Calculated properties

## 1T-TiSSe in P3m1
LDA results
Fermi-level density of states: 0.242 states/eV per atom
average vF: 3.041 10⁵ m/s

## ScGe2InTe5 in No. 156, +1% (0001) biaxial strain, out-of-plane dimension fixed
rVV10 results
Fermi-level density of states: 0.117 states/eV per atom
strain energy Es: 1.685 meV atom⁻¹
average in-plane stress (tensile positive): 0.897 GPa

## TaMoS4 in No. 187, at p = 0.5 GPa
r2SCAN+D3(BJ)-ATM results
Fermi-level density of states: 0.392 states/eV per atom

## LuAuSn in No. 186, at p = 1.5 GPa
PBE results
Fermi-level density of states: 0.146 states/eV per atom

## FeIr3Sn4 in No. 146, under biaxial strain of +1.6% in the (0001) plane
PBEsol results
remark: not the ground state
Fermi-level density of states: 0.623 states/eV per atom
spin polarisation in the vicinity of the Fermi level: -61.61 %
largest local spin magnetic moment μ_spin: 1.727 μ_B
strain energy Es: 2.315 meV atom⁻¹
average in-plane stress (tensile positive): 1.278 GPa

## fcc cobalt
r2SCAN results
Fermi-level density of states: 0.628 states/eV per atom
average vF: 5.688 10⁵ m/s
spin polarisation in the vicinity of the Fermi level: -61.16 %
largest local spin magnetic moment μ_spin: 1.961 μ_B
measured: Co (cubic close-packed (fcc), nanocrystalline, Fm-3m): ordered moment = 1.8 μB (film, 21.6 nm, for Co, 300 K, SQUID magnetometry)

## Sn2PI in No. 26, -2.25% (100) biaxial strain, out-of-plane dimension fixed
LDA results
Fermi-level density of states: 0.252 states/eV per atom

## molybdenum (Mo)
PBEsol results
Fermi-level density of states: 0.591 states/eV per atom
average vF: 8.194 10⁵ m/s
Hill shear modulus: 128.8 GPa
isotropic Young's modulus in the Voigt–Reuss–Hill (VRH) scheme: 335.2 GPa
stiffness matrix element C11: 497.8 GPa
stiffness matrix element C12: 171.6 GPa
measured: shear modulus = 122.9 GPa, Young's modulus = 330 GPa (bcc, 293 K), C11 = 462 GPa (single crystal, 300 K), C12 = 176 GPa (bcc)

## PbSiGe2 in No. 156, at p = 3 GPa
PBEsol results
Fermi-level density of states: 0.228 states/eV per atom
average vF: 4.909 10⁵ m/s

## Fe4Ni in C2/m, +1.5% biaxial strain in the (100) plane
PBE results
Fermi-level density of states: 0.781 states/eV per atom
spin polarisation in the vicinity of the Fermi level: -54.42 %
largest local spin magnetic moment μ_spin: 2.608 μ_B
strain energy Es: 1.972 meV atom⁻¹
average in-plane stress (tensile positive): 1.963 GPa

## γ-TiCu
LDA results
Fermi-level density of states: 0.607 states/eV per atom
average vF: 3.811 10⁵ m/s

## NiSiN2 in No. 156, applied [11-20]–[0001] shear of +4.5%
PBEsol results
Fermi-level density of states: 0.607 states/eV per atom
average vF: 2.527 10⁵ m/s
strain energy Es: 3.799 meV atom⁻¹
shear stress: 2.744 GPa

## ordered Ge0.375Sn0.375Si0.25 in No. 8, at p = 3 GPa
vdW-DF2 results
Fermi-level density of states: 0.048 states/eV per atom

## NbVSi2 in Cmmm
PBE results
Fermi-level density of states: 0.656 states/eV per atom
average vF: 4.911 10⁵ m/s

## indium monosulfide (InS) in No. 194, initial structure: NiAs type
LDA results
Fermi-level density of states: 0.314 states/eV per atom
average vF: 7.421 10⁵ m/s

## Fe5Co3Ni2 in No. 65
LDA results
Fermi-level density of states: 1.172 states/eV per atom
spin polarisation in the vicinity of the Fermi level: -72.75 %
largest local spin magnetic moment μ_spin: 2.670 μ_B

## VNiAu in No. 44
PBEsol results
Fermi-level density of states: 0.739 states/eV per atom
average vF: 3.184 10⁵ m/s

## ZrNbN2 in No. 156
PBE results
Fermi-level density of states: 0.809 states/eV per atom
average vF: 2.683 10⁵ m/s

## iridium diselenide (IrSe2) in No. 164
SCAN results
Fermi-level density of states: 0.599 states/eV per atom
average vF: 4.570 10⁵ m/s

## nitinol (TiNi) in No. 129
optB86b-vdW results
Fermi-level density of states: 1.138 states/eV per atom
average vF: 2.055 10⁵ m/s

## NiAs-type PtSn, +2% strain applied along the [11-20] axis
r2SCAN results
Fermi-level density of states: 0.359 states/eV per atom
average vF: 10.10 10⁵ m/s

## NiPdSi2 in No. 4
r2SCAN results
Fermi-level density of states: 0.232 states/eV per atom

## Si2CGe in No. 160, +1.5% strain applied along the [0001] axis
GFN1-xTB (tight binding) results
Fermi-level density of states: 0.142 states/eV per atom
strain energy Es: 2.573 meV atom⁻¹
σ (uniaxial, tension positive): 3.240 GPa

## MnWSb2 in No. 164, in the VWSb2 lattice
PBE results
Fermi-level density of states: 0.798 states/eV per atom
largest local spin magnetic moment μ_spin: 3.092 μ_B

## AgZnH3 in No. 221
PBE results
Fermi-level density of states: 0.135 states/eV per atom

## ordered Mo0.5W0.5Sb in No. 164
PBE results
remark: doubtful
Fermi-level density of states: 0.528 states/eV per atom
average vF: 3.757 10⁵ m/s

## CrFeZnGa in No. 99
PBE results
Fermi-level density of states: 0.465 states/eV per atom
average vF: 2.637 10⁵ m/s
spin polarisation in the vicinity of the Fermi level: -30.32 %
largest local spin magnetic moment μ_spin: 2.757 μ_B

## MnFeCl4, 2D sheet
PBEsol results
Fermi-level density of states: 0.923 states/eV per atom
spin polarisation in the vicinity of the Fermi level: -100 %
largest local spin magnetic moment μ_spin: 4.288 μ_B

## PtAg2Au3 in No. 99
PBEsol results
Fermi-level density of states: 0.346 states/eV per atom

## RuWO5 in No. 38, under biaxial strain of -0.75% in the (100) plane
LDA results
Fermi-level density of states: 0.254 states/eV per atom

## hcp nickel
r2SCAN+rVV10 results
remark: doubtful
Fermi-level density of states: 1.627 states/eV per atom

## WReS2Se2 in No. 187, at p = 6 GPa
PBEsol results
remark: doubtful
Fermi-level density of states: 0.651 states/eV per atom